Calculated properties

Compound & Symmetry & Case & Functional & Remark & Result & experimental value \\
\hline
InNaS$_{2}$ & P$\bar{3}$m1, trigonal & - & SCAN & - & calculated minimum direct band gap 2.615 eV & - \\
Ga3BP3Bi & Amm2 & - & HSE12s+SOC & - & calculated minimum direct band gap 0.785 eV & - \\
Be$_{4}$Se$_{3}$O & P$\bar{4}$3m, cubic & uniaxial strain ∥ [110]: +2%, transverse dimensions constant & N12 & - & calculated minimum direct band gap 1.663 eV & - \\
hexagonal perovskite Ta$_{4}$Ba$_{5}$O$_{15}$ & - & - & r²SCAN50 & - & calculated minimum direct band gap 7.951 eV & - \\
Rb$_{4}$HCl$_{3}$ & Cmmm, orthorhombic & pressure: 6 GPa & HSE & - & calculated minimum direct band gap 5.405 eV & - \\
Al$_{2}$In$_{2}$PAs$_{3}$ & P3m1, trigonal & ε$_{biax}$ = +1.2% in the (10$\bar{1}$0) plane & HSE & - & calculated minimum direct band gap 1.331 eV; energy relative to the unstrained structure 3.079 meV per atom; direction-averaged in-plane stress σ$_{ip}$ (positive for tension) 1.630 GPa & - \\
Hf2Zr2S3Se5 & P3m1 & - & rev-vdW-DF2 & doubtful: the gap is so narrow that the bands may be crossed or inverted & calculated minimum direct band gap 0.749 eV & - \\
Li$_{2}$H$_{6}$PtO$_{6}$ & P$\bar{3}$, trigonal & ε$_{biax}$ = -1.5% in the (0001) plane & GLLB-SC & - & calculated minimum direct band gap 4.428 eV & - \\
CaB$_{2}$SnO$_{6}$ & R$\bar{3}$c, rhombohedral & - & HSE & - & calculated minimum direct band gap 6.251 eV & - \\
ZnH$_{4}$O$_{2}$Br$_{2}$ & C2/m, monoclinic & - & GW (G₀W₀@r²SCAN) & - & calculated minimum direct band gap 6.086 eV & - \\
AgYCaS$_{3}$ & C2/m, monoclinic & - & DSH & - & calculated minimum direct band gap 2.166 eV & - \\
strontium thioaluminate & I422, tetragonal & biaxially strained by +1.6% in the (110) plane, cell otherwise fixed & DSH & - & calculated minimum direct band gap 5.841 eV & - \\
Be$_{2}$KBO$_{3}$F$_{2}$ & R32, rhombohedral & ε$_{biax}$ = -2.25% in the (10$\bar{1}$0) plane & MN12-SX & - & calculated minimum direct band gap 7.847 eV & unstrained Be2KBO3F2 (R32): optical gap = 8.43 eV (UV absorption edge) \\
MgScNO & P4/mmm & at 3 GPa & HSE & - & calculated minimum direct band gap 1.999 eV & - \\
CuAuF$_{6}$ & R$\bar{3}$, rhombohedral & +1.5% [0001]/[11$\bar{2}$0] shear strain & GGA-PBEsol & doubtful: the gap is so narrow that the bands may be crossed or inverted & calculated minimum direct band gap 0.329 eV & - \\
ZnHg$_{2}$SeTe$_{2}$ & Cm, monoclinic & - & r²SCAN+rVV10 & doubtful: the gap is so narrow that the bands may be crossed or inverted & calculated minimum direct band gap 0.023 eV & - \\
ordered Ga$_{0.5}$Al$_{0.5}$Sb & P3m1, trigonal & under uniaxial strain of +1% in the [0001] direction & M08-HX & - & calculated minimum direct band gap 3.210 eV & - \\
AlHgSbTe & R3m, rhombohedral & - & r²SCAN & - & calculated minimum direct band gap 0.537 eV & - \\
CdSiS$_{3}$ & R$\bar{3}$, rhombohedral & using the ZnSiS$_{3}$ cell parameters & GW (G₀W₀@r²SCAN) & - & calculated minimum direct band gap 2.588 eV & - \\
B3 magnesium telluride & - & - & DFT-LDA & - & calculated minimum direct band gap 2.403 eV & band gap = 3.67 eV (2 K) \\
rhombohedral RbLi₂AsBr₆ & R3̄, #148 & on the lattice of RbLi2SbBr6 & HSE & - & calculated minimum direct band gap 3.948 eV & - \\
YRbSe$_{2}$ & R3m, rhombohedral & using the KYSe$_{2}$ cell parameters & WC & - & calculated minimum direct band gap 2.670 eV & - \\
Zn$_{2}$HgMgTe$_{4}$ & P3m1, trigonal & - & HSE & - & calculated minimum direct band gap 1.311 eV & - \\
magnesium boron nitride & P4/mmm, tetragonal & pressure: 12 GPa & r²SCANh & - & calculated minimum direct band gap 1.435 eV & - \\
Sc2GaN3 & P-3m1 & +1% biaxial strain in the (0001) plane & rVV10 & - & calculated minimum direct band gap 2.002 eV & - \\
Zn$_{2}$MgO$_{3}$ & I4/mmm, tetragonal & ε$_{biax}$ = +0.75% in the (001) plane & DFT-LDA & - & calculated minimum direct band gap 2.652 eV & Zn2MgO3 (alloy, P63mc): band gap = 3.99 eV (film, optical transmission) \\
Ga$_{2}$Mg$_{3}$O$_{6}$ & R3m, rhombohedral & ε$_{biax}$ = -2.4% in the (0001) plane & HSE & - & calculated minimum direct band gap 4.713 eV & - \\
tetragonal tungsten trioxide & P4/ncc, tetragonal & under uniaxial strain of +3% in the [110] direction & DSH & - & calculated minimum direct band gap 2.321 eV & unstrained WO3 (P21/c): smallest direct gap = 3.5 eV (direct optical gap, photoelectrochemical) \\
Al$_{3}$PAs$_{2}$ & I$\bar{4}$m2, tetragonal & - & SG4 & - & calculated minimum direct band gap 1.616 eV & - \\
rubidium iodate & R3m, rhombohedral & - & HSE & - & calculated minimum direct band gap 3.949 eV & optical gap = 4.0 eV (at an unstated temperature) \\
lithium platinate & C2/m, monoclinic & - & HSE & - & calculated minimum direct band gap 3.811 eV & band gap = 2.3 eV (UV-visible reflectance) \\
WYN$_{3}$ & R3c, rhombohedral & - & rSCAN & - & calculated minimum direct band gap 1.762 eV & - \\